Simulation summary

## trigonal Tm3S2 in P-3m1
r2SCAN results
atomic volume: 22.5 Å³/atom

## cubic InNi2Mg in Fm-3m
a learned potential, quasi-harmonic to first order, on a structure that the potential relaxed and DFT didn't results
MLIP-predicted c-axis CTE at room temperature: 15.3 ×10⁻⁶ K⁻¹

## rhombohedral Sc7As5Te2 in R-3m
PBEsol results
atomic volume: 21.0 Å³/atom

## rhombohedral MgTiB2O6 in R-3, temperature: 300
Boltzmann equation in r²SCAN+U results
orientation-averaged phonon thermal conductivity at room temperature from r²SCAN+U Boltzmann transport calculations: 13.65 W/m-K
lowest directional κ_L at room temperature (r2SCAN+U, phonon BTE): 10.22 W/m-K
ratio of maximum to minimum directional lattice thermal conductivity at room temperature from the Boltzmann transport equation with r2SCAN+U: 1.50
mean relative phonon linewidth at room temperature (BTE, r2SCAN+U): 0.95 %
coherence fraction κ_C/κ_L at room temperature (r2SCAN+U, BTE): 2.47 %

## MnRhO4 in I41md
r²SCAN+U results
formation energy per atom: -1.42 eV per atom

## OsZnGe in I4mm, temperature: 300
Boltzmann equation in PET-MAD, on a structure that the potential relaxed and DFT didn't results
average lattice thermal conductivity at room temperature from the Boltzmann transport equation with a machine-learned potential: 7.44 W/m-K
phonon thermal conductivity in the direction of highest conductivity at room temperature from Boltzmann transport calculations with an ML potential: 7.52 W/m-K
Boltzmann-transport lattice thermal conductivity κ_l along the poorest-conducting direction at room temperature from a machine-learned force field: 7.40 W/m-K
ratio of maximum to minimum directional lattice thermal conductivity at room temperature from the Boltzmann transport equation with a machine learning interatomic potential: 1.02
direction-averaged LTC in the isotopically pure limit at room temperature (MLP-based phonon BTE): 7.76 W/m-K
mode-averaged relative phonon linewidth ⟨Γ/ω⟩ (MLFF + BTE, 300 K): 1.09 %

## NaInSn3Ge2 in P21212, temperature: 300, bands: hse06, carriers: electrons, doping: 19
strained cells' levels (r²SCAN, without spin-orbit coupling) results
conduction-band deformation potential: 2.9 eV

## hexagonal IrWB4 in P-6m2
r2SCAN results
TDDFT absorption depth at 30.4 nm: 22.9 nm
TDDFT absorption depth at 58.4 nm: 5.7 nm
R(30.4 nm) from TDDFT: 0.98 %
R(58.4 nm) from TDDFT: 45.9 %

## orthorhombic BeGeP2 in Pmc21
r2SCAN results
magnetic moment per atom: 0.00 μ_B/atom

## TiNiZn2 in F-43m
r2SCAN results
formation energy per atom: -0.31 eV per atom

## monoclinic Al6Tl4Na4Si6O24BrF in P2
Boltzmann equation in the hybrid HSE06 results
relative coherence contribution to the lattice thermal conductivity at room temperature (HSE06): 60 %
lattice thermal conductivity anisotropy ratio κ_max/κ_min at room temperature (BTE, HSE06): 1.02
smallest eigenvalue of κ_lat (HSE06, phonon BTE, T = 300 K): 1.00 W/m-K
HSE06 average phonon linewidth-to-frequency ratio at room temperature: 5.7 %
average lattice thermal conductivity at room temperature from the Boltzmann transport equation (HSE06): 1.01 W/m-K

## tetragonal BeMg2Si3P6 in I-42d
r2SCAN results
computed band-gap energy: 1.59 eV

## monoclinic HZO in P2/c
r2SCAN results
bulk elastic modulus: 170 GPa

## orthorhombic Sc3BN in Imm2
r2SCAN results
remark: the magnetic order is undecided
site magnetic moment (max.): 0.11 μB
saturation magnetisation μ_0M_s: 0.14 T
modulus of the electron spin polarization P(E_F): 12 %

## monoclinic PdZn4O5 in P2/m
r2SCAN results
computed direct band gap: 0.62 eV

## hexagonal La4BaSi3O13 in P-6
r2SCAN results
modulus of rigidity: 54 GPa
Young's modulus (Y): 141 GPa

## tetragonal scheelite BiVO4 in I41/a
an optimally tuned hybrid (PBE-based) results
tuned SR EXX fraction: 18.0 %
spread of the Wannier function used for tuning: 1.07 Å²

## orthorhombic SnBeN2 in Pna21
r2SCAN results
atomic volume: 10.9 Å³/atom

## cubic FeEu2H6 in Fm-3m
r2SCAN results
remark: without scattering by spins
r2SCAN-BTE κ_l ∥ a at room temperature: 12.74 W/m-K
lattice thermal conductivity along the b axis at room temperature (BTE, r2SCAN): 12.74 W/m-K
c-axis phonon thermal conductivity κ_ph at room temperature (Boltzmann transport equation, r²SCAN meta-GGA): 12.74 W/m-K
Tr(κ_L)/3 of the isotopically pure material at room temperature (BTE, r2SCAN functional): 12.88 W/m-K
maximum directional lattice thermal conductivity at room temperature from the Boltzmann transport equation with r2SCAN: 12.74 W/m-K

## hexagonal AlBe3N3 in P63/mmc, (10-10) slab
r2SCAN results
γ_surf: 1.65 J m-2

## B1 barium selenide, start: r²SCAN
GW (G0W0 from r²SCAN) results
computed band-gap energy: 3.58 eV
experiment: band gap = 3.7 eV

## hexagonal LiNaB2C2 in P63/mmc
DD-r²SCANH results
excess of the smallest direct bandgap over the fundamental bandgap at the DD-r2SCANH level: 0.01 eV

## pyrite-type nickel diphosphide
r2SCAN results
atomic volume: 13.4 Å³/atom
experiment: NiP2 (C2/c): volume = 14.50 Å³/atom (diffraction)

## Cs2Mo4O13 in P63
r²SCAN+U, harmonic results
lowest ω_opt(Γ) (r2SCAN+U, < 0 if imaginary): 20 1/cm
highest zone-centre mode frequency from r²SCAN+U, neglecting LO–TO splitting: 1022 1/cm
min ω_ph(q) over cell-doubling q (r2SCAN+U, < 0 if imaginary): 14 1/cm
lowest phonon frequency ω_min in r2SCAN+U (negative if imaginary, otherwise set to 0): 0 1/cm
highest lattice vibrational frequency from r2SCAN with a Hubbard U correction: 1022 1/cm
r²SCAN+U mean phonon frequency ⟨ω⟩: 365 1/cm